Calculated properties

We ran HSE03 on tetragonal cerium silver arsenide CeAgAs2 in P4/nmm and found that its calculated band gap is 0.00 eV. We ran HSE06+D3 on MoSSe in Pmmn and found that its calculated band gap is 1.44 eV. Measurements on MoSSe (P3m1) find a band gap of 1.96 eV (film, 1 layer, 13 K, scanning tunnelling spectroscopy). We ran DFT-LDA on monoclinic Ba2GeO2Te2 in P2_1/m and found that its calculated band gap is 0.68 eV. When the (11-20) surface of LaSF in P-6m2 (4.1 Å film) is calculated with DFT (PBEsol), the calculated band gap is 1.69 eV. In experiments on bulk LaSF (tetragonal, PbFCl type, P4/nmm), the optical gap is 3.0 eV (diffuse reflectance). When a (110) slab of tetragonal intermetallic HfZrAg2 in P4mm (7.3-Å-thick slab) is calculated with HSE06 hybrid DFT, the calculated band gap is 0.00 eV. When orthorhombic Ag2GeS4Sb in Pmn2_1 is calculated with optPBE-vdW, the calculated band gap is 0.00 eV. When rhombohedral zinc copper tin oxide ZnCuSn2O6 in R3 is calculated with DFT-LDA, the calculated band gap is 0.00 eV. When a (10-10) slab of hexagonal zirconium cobalt carbide ZrCoC in P-62m (10.3-Å-thick slab) is calculated with HSE12s, the calculated band gap is 0.00 eV. When tetragonal intermetallic ScTiHf2Pd12 in I4/mmm is calculated with HSE06 hybrid DFT, the calculated band gap is 0.00 eV. When a (010) slab of monoclinic Ba6F2NO3 in C2/m (5.9-Å-thick slab) is calculated with r2SCAN meta-GGA, the calculated band gap is 0.00 eV. We ran PBEsol+DMFT on the (100) surface of HfFeNiSi2 in I-4m2 (5.5 Å film) and found that its calculated band gap is 0.00 eV. We ran HSE06 hybrid DFT on a (100) slab of tetragonal intermetallic PdAuAgIn in I-4m2 (8.3-Å-thick slab) and found that its calculated band gap is 0.00 eV. We ran HSE06 hybrid DFT on a (10-10) slab of trigonal barium copper oxide BaCuO2 in P3_121 (11.4-Å-thick slab) and found that its calculated band gap is 0.00 eV. We ran HSE06 hybrid DFT on a (110) slab of tetragonal intermetallic Ba4MgIn in P4/mmm (6.0-Å-thick slab) and found that its calculated band gap is 0.00 eV. We ran MS1 on a (100) slab of tetragonal intermetallic Nb8Ir in I4/mmm (9.7-Å-thick slab) and found that its calculated band gap is 0.00 eV. When a (100) slab of orthorhombic intermetallic TiCo in Pnma (7.8-Å-thick slab) is calculated with HSE06 hybrid DFT, the calculated band gap is 0.00 eV. Measurements on bulk TiCo (Pm-3m) find a band gap of 0 eV (a metal, no gap). When a (110)-oriented slab of intermetallic MgLaNiAl (~8 Å thick, indexed on the ordered crystal's axes, outermost Al replaced by Tl) is calculated with HSE06 hybrid DFT, the calculated band gap is 0.00 eV. We ran HSE06 hybrid DFT on a (11-20) slab of hexagonal lithium barium silver phosphide LiBa2AgP2 in P-6m2 (6.7-Å-thick slab) and found that its calculated band gap is 1.11 eV. When a (10-10) slab of hexagonal titanium bismuth phosphide Ti6Bi2P in P-62m (6.3-Å-thick slab) is calculated with AM05, the calculated band gap is 0.00 eV. We ran sX-LDA on a two-dimensional crystal of Mo4SSe2Te5 and found that its calculated band gap is 1.42 eV. We ran HSE06 hybrid DFT on a (11-20) slab of rhombohedral actinium copper fluoride AcCuF6 in R-3m (10.7-Å-thick slab) and found that its calculated band gap is 3.19 eV. We ran HSE06 hybrid DFT on a (100) film of VRh8 (about 8 Å thick ({110} on the underlying cubic axes), with Ir for the outermost Rh) and found that its calculated band gap is 0.00 eV. We ran HSE06 hybrid DFT on Cu2ZnSiS3Se in Cm and found that its calculated band gap is 2.25 eV. When a (10-10) slab of hexagonal calcium palladium gallium germanide Ca3PdGa3Ge2 in P-62m (6.0-Å-thick slab) is calculated with r2SCAN+SOC, the calculated band gap is 0.00 eV.